Computed values

Calculations on TiRe (Pm-3m) with vdW-DF3-opt2 yield a formation energy from the elements of -0.41 eV per atom. With HSEsol, we obtain for SrTiN₂ (P4/nmm, no. 129) a theoretical minimum direct energy gap of 1.869 eV. Experimentally, it has a band gap of 1.63 eV (polycrystal, optical absorption edge). With HSE06@PBE, we obtain for LiBaBi (P6̄m2, no. 187) a theoretical minimum direct energy gap of 0.923 eV. Calculations on Ba2CdIn (Fm-3m) with DFT (r2SCAN) yield a density of states within about 0.2 eV of the Fermi energy of 0.809 states/eV per atom and an average Fermi velocity of 4.534 10⁵ m/s. Calculations on NaTaF₆ (Fm3̄m, no. 225) with DFT (PBEsol) (remark: doubtful) yield an electron band mass of 7.41 mₑ. With DFT (r2SCAN), we obtain for La₆Te₄SO (C2/m, no. 12) (under 8 GPa pressure) a volume per atom of 26.7 Å3/atom. Calculations on Ti₄ZnInP₂ (P6̄m2, no. 187) with DFT (r2SCAN) yield a density of states within about 0.2 eV of the Fermi energy of 0.642 states/eV per atom. Calculations on CsNa₂RhCl₆ (R3̄, no. 148) (at the lattice parameters of CsAg₂RhCl₆) with DFT (r2SCAN) yield a static dielectric constant κ of 4.7. Calculations on Ga₅AlP₄As₂ (P3m1, no. 156) (uniaxial strain ε = +1% along [112̄0]) with GFN1-xTB (tight binding) (remark: without LO-TO splitting) yield a highest Γ-point phonon frequency of 384 cm⁻¹. With TASK, we obtain for AgSbS (Pmn2₁, no. 31) a density of states within about 0.2 eV of the Fermi energy of 0.300 states/eV per atom. Calculations on L21 Co₂MnGa (uniaxial strain ε = -0.8% along [110]) with DFT-LDA yield a total magnetic moment per atom of 1.02 μB/atom. In the lab, unstrained Co2MnGa (L21 full Heusler (Cu2MnAl type), Fm-3m) shows a saturation moment per atom of 1.012 μB (magnetometry). Calculations on CaMg3Rh4N4 (I4/mmm) with DFT (PBEsol) yield an isotropic aggregate VP of 6.131 km s⁻¹, a vt (polycrystal) of 3.309 km s⁻¹ and a Debye temperature from elastic constants of 467.1 K. With DFT (PBEsol), we obtain for BaLaPd₂P₂ (P3̄m1, no. 164) (under 1.5 GPa pressure) a volume per atom of 21.6 Å3/atom. With r2SCAN+rVV10, we obtain for La₂ZnNiO₆ (R3̄, no. 148) (at the lattice parameters of La₂ZnPtO₆) a theoretical VBM–CBM gap of 1.19 eV. Calculations on GaIn₃BAs₅ (Cm, no. 8) with DFT (PBEsol) yield a formation energy from the elements of -0.06 eV per atom. Calculations on MgZn₂O₃ (I4̄m2, no. 119) with DD-RSH-CAM yield a theoretical minimum direct energy gap of 4.678 eV. Experimentally, MgZn2O3 (alloy, P63mc) has a band gap of 3.99 eV (film, optical transmission).